Calculated properties

| formula | symmetry | system | theory | remark | formation energy per atom [eV atom⁻¹] | lab value |
|---|---|---|---|---|---|---|
| In4Te2SeS | Cm | - | MACE-MPA-0+D3(BJ) (machine-learned potential) | - | -0.4 | - |
| MoP | P6_3/mmc | - | PBEsol | - | -0.7 | - |
| WP | P-6m2 | - | PBEsol | - | -0.5 | - |
| PdPt3S4 | Fmmm | - | PET-OMat-S (machine-learned potential) | - | -0.4 | - |
| NbWS3Se | Pmm2 | - | PET-OMat-S (machine-learned potential) | doubtful: it includes the strain energy of another functional's geometry | -0.9 | - |
| Pt2Cu2Te3S | I4/mmm | - | SevenNet-l3i5 (machine-learned potential) | - | 0.0 | - |
| Co3Cu | Pm-3m | - | MACE-MPA-0 (machine-learned potential) | - | 0.1 | - |
| Ti3IrSi4 | Pm | - | r²SCAN | doubtful: it includes the strain energy of another functional's geometry | -0.6 | - |
| GeSb2Se4 | R3m | 2D sheet, 1-layer slab | PET-OMAD-S (machine-learned potential) | doubtful: it includes the strain energy of another functional's geometry | -0.2 | - |
| Sc3AlO6 | R3 | - | SevenNet-0+D3(BJ) (machine-learned potential) | - | -3.5 | - |
| In3Ga2Al3P8 | Cm | - | PBEsol+D3(BJ) | doubtful: it includes the strain energy of another functional's geometry | -0.3 | - |
| Cr3Si-type Nb3Al | - | - | rev-vdW-DF2 | - | -0.2 | formation enthalpy = -77 kJ/mol (powder, 298 K, Knudsen effusion vapour pressure) |
| CuNiZn2Al8 | P422 | - | PBEsol | - | -0.2 | - |
| Li2Sn5 | P4/mbm | - | PET-OMAD-S (machine-learned potential) | - | -0.2 | - |
| Nb2Ti2C3N | I4/mmm | - | PBEsol | - | -1.0 | - |
| Zr2VN3 | P-3m1 | - | PET-OMat-S (machine-learned potential) | - | -1.5 | - |
| BaCP2 | R-3m | - | PBEsol | - | 0.0 | - |
| PdAs2 | C2/c | - | PBE | doubtful: it includes the strain energy of another functional's geometry | -0.3 | - |
| YAlIn2N4 | Cmmm | - | PW91 | - | -0.7 | - |
| Ni3Cu3Sn2 | P-6m2 | - | PET-OMat-S (machine-learned potential) | - | -0.1 | - |
| kesterite Ag2ZnSiSe4 | - | - | optB88-vdW | doubtful: it includes the strain energy of another functional's geometry | -0.4 | - |
| Ga3Al2As4Sb | Imm2 | - | PET-OMAD-S (machine-learned potential) | - | -0.3 | - |
| ZnTiMoO6 | Cm | - | PBE | doubtful: it includes the strain energy of another functional's geometry | -2.1 | - |
| Nb3C2 | P4/mbm | - | PET-OMAD-S (machine-learned potential) | - | -0.3 | - |
| Sn2Hf3GeSi2O16 | Pmm2 | - | PBEsol | - | -2.6 | - |
| ScIn3O6 | R3 | - | r²SCAN | - | -2.3 | - |
| LaIr2As2 | P4/nmm | - | PW91 | doubtful: it includes the strain energy of another functional's geometry | -0.8 | - |
| ZrSnS2Se2 | P2/m | - | PBE+rVV10L | doubtful: it includes the strain energy of another functional's geometry | -0.9 | - |
| CoNiSi4 | I4_1/amd | - | LDA | doubtful: it includes the strain energy of another functional's geometry | -0.5 | - |
| InGaSe2 | R3m | - | PBE+D3(BJ) | - | -0.5 | - |
| CdSnSb2 | R3m | - | PET-OMat-S (machine-learned potential) | - | 0.0 | - |
| Ge4SnSiN8 | Pm | - | PBEsol | - | -0.2 | - |